First-principles data

Task: estimate the HSE06 result for tetragonal LuPO4 (lutetium(III) phosphate) [P4/nbm].
Answer: theoretical direct gap Eg,dir 6.743 eV
When LuPO4 (I41/amd) is measured, the optical gap is 8.6 eV (host exciton creation energy).

Q: What does PBEsol give for rhombohedral ZnHfS3 [R-3] (6 GPa)?
A: The hole conductivity effective mass (directional harmonic mean) is 0.511 m₀.

Q: What does PET-OMat-S (machine-learned potential) give for L12 Mn3Ge [Pm-3m]?
A: The mean atomic volume is 12.2 Å3/atom.

Q: What does SevenNet-l3i5 (machine-learned potential) give for tetragonal Co4PtNi4 [I4/mmm] (uniaxial strain ∥ [100]: +1.2%)?
A: The strain energy per atom is 1.337 meV per atom and the uniaxial normal stress (compression negative) is 3.057 GPa.